First-principles data

We ran PBEsol on orthorhombic InAl3PAs3 (Pmm2, no. 25) (at a pressure of 8 GPa) and found that its theoretical minimum vertical band gap is 1.101 eV.
When 1T-platinum disulfide (at a pressure of 1.5 GPa) is calculated with LDA, the theoretical minimum vertical band gap is 0.614 eV.
We ran GW (G₀W₀@HSE06) on rhombohedral ordered Sn0.25Si0.75 (R3m, no. 160) and found that its theoretical minimum vertical band gap is 1.147 eV.
We ran HSE06 on Ba3HfZrTiO9 (P3m1) (+2% biaxial strain in the (0001) plane) and found that its theoretical minimum vertical band gap is 4.096 eV, its strain energy is 11.79 meV atom⁻¹ and its mean in-plane stress σ∥ (positive = tensile) is 6.634 GPa.
When cubic Tl3VSe4 (I-43m, no. 217) is calculated with rVV10, the theoretical minimum vertical band gap is 1.507 eV.
In experiments on MgSiAs2 (I-42d), the optical gap is 1.83 eV (at an unstated temperature). When chalcopyrite MgSiAs2 (I-42d) is calculated with LDA, the theoretical minimum vertical band gap is 1.041 eV.
Experimentally, MgTe (zincblende, F-43m) at ambient pressure has a band gap of 3.4 eV (direct, low temperature). When cubic magnesium telluride (Fm-3m, no. 225) (at a pressure of 1 GPa) is calculated with GAM, the theoretical minimum vertical band gap is 1.734 eV.
When orthorhombic Al2Ga2PAs3 (Pmm2, no. 25) is calculated with TPSS, the theoretical minimum vertical band gap is 1.386 eV.
Experimentally, GaP0.40Sb0.60 (alloy, zinc blende, F-43m) has a band gap of 1.04 eV (film, 300 K, spectroscopic ellipsometry). We ran HSEsol on Ga5P2Sb3 (I-4m2) and found that its theoretical minimum vertical band gap is 0.805 eV and its directionally averaged hole effective mass (harmonic mean) is 0.135 mₑ.
When TiSi3C4 (R3m) (at 8 GPa) is calculated with GFN1-xTB (tight binding), the theoretical minimum vertical band gap is 1.021 eV.
When hexagonal SrHOBr (P63mc, no. 186) is calculated with HSEsol+SOC, the theoretical minimum vertical band gap is 5.536 eV, the directionally averaged hole effective mass (harmonic mean) is 1.099 mₑ, the G_Hill is 15.97 GPa, the Hill-averaged Young's modulus is 42.05 GPa, the elastic modulus C11 is 68.26 GPa and the elastic modulus C12 is 31.32 GPa.
We ran r2SCAN on tetragonal MgCd2HgTe4 (P-42m, no. 111) and found that its theoretical minimum vertical band gap is 1.064 eV.
In experiments on AgAlSe2 (I-42d), the band gap is 2.55 eV. When chalcopyrite silver aluminium selenide is calculated with B1WC, the theoretical minimum vertical band gap is 2.220 eV.
As measured, Ga2Te5 (I4/m) has a smallest direct gap of 1.36 eV (film, optical absorption corrected for scattering). When tetragonal digallium pentatelluride (I4/m, no. 87) (+3.6% [001]/[110] shear strain) is calculated with LDA, the theoretical minimum vertical band gap is 1.002 eV.
We ran DD-RSH-CAM on Zn4SeS2Te (Cm) (+1.2% uniaxial strain along [100]) and found that its theoretical minimum vertical band gap is 2.039 eV.
We ran HSE06 on hexagonal KBC (P63/mmc, no. 194) and found that its theoretical minimum vertical band gap is 1.645 eV.
We ran GW (G₀W₀@r2SCAN) on tetragonal K2MgCdAs2 (P-4m2, no. 115) and found that its theoretical minimum vertical band gap is 1.408 eV.
When rhombohedral Ba4N2HCl (R-3m, no. 166) is calculated with DSH, the theoretical minimum vertical band gap is 2.867 eV.
When tetragonal RbNaMg2P2 (P4mm, no. 99) is calculated with r2SCAN, the theoretical minimum vertical band gap is 1.761 eV.
When monoclinic YCuSe2 (P2/m, no. 10) (using the YCuS2 cell parameters) is calculated with PBEsol (remark: doubtful: the gap is so narrow that the bands may be crossed or inverted), the theoretical minimum vertical band gap is 0.491 eV.
When B2PSb (R3m) is calculated with HSE06, the theoretical minimum vertical band gap is 1.766 eV.
When monoclinic Cu2ZnSiSSe3 (Cm, no. 8) (biaxially strained by -0.8% in the (001) plane) is calculated with PBE0, the theoretical minimum vertical band gap is 2.513 eV, the strain energy is 0.760 meV atom⁻¹ and the mean in-plane stress σ∥ (positive = tensile) is -0.744 GPa.
When CaS3 (Aea2) is calculated with PBE0, the theoretical minimum vertical band gap is 2.590 eV.
We ran GW (G₀W₀@HSE06) on rhombohedral Li2NaInCl6 (R3, no. 146) (biaxially strained by -1.6% in the (10-10) plane) and found that its theoretical minimum vertical band gap is 6.837 eV.
As measured, unstrained Cu2ZnSiS4 (wurtz-stannite, Pmn21) has a smallest direct gap of 3.32 eV (300 K). We ran r2SCAN on wurtz-kesterite copper zinc silicon sulfide (biaxially strained by +0.75% in the (001) plane) and found that its theoretical minimum vertical band gap is 2.081 eV.
In the lab, MgZnO2 (alloy, P63mc) shows a band gap of 4.5 eV (film). We ran DSH on MgZnO2 (P63mc) (at 6 GPa) and found that its theoretical minimum vertical band gap is 5.020 eV.
When Mg3ZnO4 (P-6m2) (at 6 GPa) is calculated with LDA, the theoretical minimum vertical band gap is 2.962 eV.
We ran B3PW91 on tetragonal Cs2CaCl2I2 (I4/mmm, no. 139) (+3% strain along [100], no Poisson relaxation) and found that its theoretical minimum vertical band gap is 5.723 eV.
When unstrained AgGaO2 (Pna21) is measured, the band gap is 2.19 eV (powder). When alpha-silver gallium oxide (+2% uniaxial deformation along [11-20]) is calculated with r2SCAN, the theoretical minimum vertical band gap is 2.286 eV.
We ran PBEsol0+SOC on GeSnO4 (P21/c) and found that its theoretical minimum vertical band gap is 3.694 eV.
When trigonal LuTiSbO6 (P312, no. 149) is calculated with HSE06, the theoretical minimum vertical band gap is 4.620 eV.
When orthorhombic ScGaAlN3 (Imm2, no. 44) (at a pressure of 2.5 GPa) is calculated with GW (G₀W₀@r2SCAN), the theoretical minimum vertical band gap is 3.573 eV.